formula	symmetry	functional	result	measured
Cl$_2$NbSe$_2$	No. 12	r2SCAN+rVV10	exfoliation energy 14.9 meV/Å²	-
Mn3CrO6	Ia-3	r2SCAN+U	magnetic moment 1.5 μB/atom	-
H$_6$Ti$_2$U	No. 146	r2SCAN meta-GGA	volume 9 Å³/atom	-
LuScFe3Co	R-3m	r2SCAN meta-GGA	formation energy -0.2 eV/atom	-
cubic perovskite strontium zirconium trioxide	-	GW (G0W0@r2SCAN)	calculated band gap 5.5 eV	-
Ca$_2$CuF$_2$O$_2$	No. 139	r2SCANh	magnetic moment 0.0 μB/atom	-
GeS$_3$Ta	No. 11	r2SCAN+rVV10	formation energy -0.8 eV/atom	-
PbBrF	P4/nmm	HSEsol	calculated least direct gap 3.37 eV; density 7.85 g/cm³; energy above competing phases -32 meV/atom	-
K$_2$P$_2$Pd	No. 71	GGA-PBE	formation energy -0.4 eV/atom	-
ordered Hf$_{0.5}$Ti$_{0.5}$Se$_2$	No. 164	r2SCAN+rVV10	density 6.33 g/cm³; energy above competing phases 17 meV/atom; cohesive energy 5.14 eV/atom	-
CrHf$_2$Re$_3$	No. 194	GGA-PBE	shear modulus 75.7 GPa; Young's modulus 206 GPa	-
zinc hexathiohypodiphosphate	No. 12	r2SCAN+rVV10	calculated band gap of a free layer 2.72 eV	-
NaCo2O4	P-1	r2SCAN+U	volume 11 Å³/atom	-
B$_2$ReTa$_2$	No. 127	GGA-PBE	magnetic moment 0.0 μB/atom	-
Cs$_2$I$_6$PbSn	No. 164	HSE06 hybrid DFT	calculated least direct gap 3.20 eV; density 4.48 g/cm³	Cs2I6PbSn (alloy, Pnma): band gap = 1.35 eV (film, optical absorption onset)
F$_{23}$Li$_{15}$Na$_8$	No. 2	r2SCAN+rVV10	volume 10 Å³/atom	-
Ba$_3$CdHf$_4$O$_{12}$	No. 38	HSE06 hybrid DFT	magnetic moment 0.0 μB/atom	-
F$_5$RbRe	No. 123	r2SCAN meta-GGA	volume 19 Å³/atom	-
BaGePt	No. 198	r2SCAN meta-GGA	volume 26 Å³/atom	volume = 25.59 Å³/atom (diffraction)
Ga$_2$K$_4$Sb$_3$Zn$_3$	No. 187	PET-OMAD, Reuss's bound at 300 K (on a structure that the potential relaxed and DFT didn't)	Reuss bulk modulus at 300 K by a learned potential 20 GPa	-
MnPd2F6	P2	r2SCAN+U	formation energy -1.9 eV/atom	-
BiCsInSb	No. 7	HSE06 hybrid DFT	calculated band gap 1.0 eV	-
BiIrSe	Pca21	r2SCAN meta-GGA	density 12.47 g/cm³; energy above competing phases 12 meV/atom; cohesive energy 4.29 eV/atom	BiIrSe (pyrite type, P213): density = 12.82 g/cm³ (298 K, ordered, X-ray density)
Ba(OH)$_2$·H$_2$O	No. 8	r2SCAN+rVV10	calculated least direct gap 5.12 eV	-
wurtzite aluminum monophosphide	-	r2SCAN meta-GGA	electronic permittivity by r2SCAN 7.37	AlP (F-43m): electronic permittivity = 7.5 (300 K)
zinc(II) fluoride	No. 164	GGA-PBE	magnetic moment 0.0 μB/atom	-
perovskite rubidium trifluoromanganate	No. 221	r2SCAN+U	density 4.29 g/cm³; energy above competing phases -35 meV/atom	density = 4.31 g/cm³
silver orthovanadate	No. 161	r2SCAN meta-GGA	density 6.36 g/cm³; energy above competing phases 31 meV/atom; cohesive energy 4.31 eV/atom	-
lead(II) selenite	No. 160	GGA-PBE	density 6.05 g/cm³; energy above competing phases 31 meV/atom; cohesive energy 3.99 eV/atom	PbSeO3 (monoclinic, P21/m): density = 7 g/cm³ (298 K)
Cu$_2$S$_4$Sn	No. 82	r2SCAN meta-GGA	volume 21 Å³/atom	-
trirutile-type nickel tantalate	-	r2SCAN+U	density 8.41 g/cm³; energy above competing phases -34 meV/atom	-
monoclinic Ag2 Cs1 Ta1 Te4	P2	r2SCAN meta-GGA	magnetic moment 0.0 μB/atom	-